Nb2Pt (space group I4/mcm, no. 140), at a pressure of 6 GPa | r²SCAN | lowest optical phonon at the zone centre (negative if imaginary): 89.37 cm⁻¹
BeZnSe2 (space group P-4m2, no. 115), under uniaxial strain of -1% in the [001] direction | r²SCAN | lattice constant a: 3.827 Å | lattice constant c: 5.411 Å | density: 4.867 g/cm³ | mean distance to the nearest neighbour: 2.307 Å | shortest distance from Zn to its first shell of neighbours: 2.425 Å | longest distance from Zn to its first shell of neighbours: 2.425 Å
TiPdNiAl (space group F-43m, no. 216) | r²SCAN | volume: 13.8 Å³ per atom
HgZn4SSe4 (space group I-4m2, no. 119) | r2SCAN+rVV10 | calculated band gap: 1.14 eV
Hf4VRu (space group P4/mmm, no. 123) | GGA-PBEsol (remark: not the ground state) | Drude plasma energy (along c): 2.754 eV | resistivity times mean free path, ρλ (mean over directions): 10.04 10⁻¹⁶ Ω m² | resistivity times mean free path, ρλ (in the basal plane): 7.820 10⁻¹⁶ Ω m² | resistivity times mean free path, ρλ (along c): 23.20 10⁻¹⁶ Ω m² | Poisson's ratio (Hill average): 0.341 | longitudinal speed of sound in a polycrystal: 3.814 km/s
RbNaZn2Sb2 (space group P-3m1, no. 164) | GGA-PBEsol | lowest optical phonon at the zone centre (negative if imaginary): 42.65 cm⁻¹
black P, strained +4.5% in shear between [100] and [001] | HSE06+D3(BJ) | density of states within about 0.2 eV of the Fermi level: 0.018 states/eV per atom | energy relative to the unstrained cell: 10.02 meV/atom | shear stress: 4.051 GPa
ZrSe2S6 (space group C2/m, no. 12) | r2SCAN+D3(BJ) (remark: without LO-TO splitting) | highest zone-center phonon: 348 cm⁻¹
CaZnAl6 (space group P4/mmm, no. 123) | GGA-PBEsol | elastic constant C33: 94.98 GPa | elastic constant C44: 35.37 GPa | Poisson's ratio (Hill average): 0.335 | longitudinal speed of sound in a polycrystal: 5.801 km/s | transverse speed of sound in a polycrystal: 2.887 km/s | elastic Debye temperature: 358.3 K
Cs2AuCl (space group Fm-3m, no. 225) | EV93 | hole mass (harmonic mean over directions): 2.501 m_e
In3GaTeSeS2 (space group Cm, no. 8) | r2SCAN+D3(BJ) | hole mass (harmonic mean over directions): 0.288 m_e | highest zone-centre vibration of the computed cell: 310.8 cm⁻¹ | energy of mixing from Ga4TeSeS2 and In4TeSeS2 in the Cm structure: -0.196 meV/atom
AuAlS2 (space group I-42d) | r²SCAN | electron effective mass: 0.19 electron masses
Co4Al3Si (space group P4/mmm, no. 123) | HSE06 (remark: doubtful) | formation energy: -0.49 eV per atom
Zn2GeTe4 (space group I-42m, no. 121) | GGA-PBEsol (remark: doubtful) | mean electronic relative permittivity: 12.23 | long-wavelength refractive index (mean over directions): 3.498
Cu4HgO5 (space group I4/m, no. 87) | GGA-PBEsol | density of states within about 0.2 eV of the Fermi level: 0.661 states/eV per atom | shear modulus (Hill average): 24.35 GPa | Young's modulus (Hill average): 68.50 GPa | elastic constant C11: 134.8 GPa | elastic constant C12: 103.9 GPa | elastic constant C13: 157.5 GPa
fluorite-type CoSi2 | PET-OMat-S (machine-learned potential) | volume: 12.8 Å³ per atom; vs measured: volume = 12.87 Å³/atom (diffraction)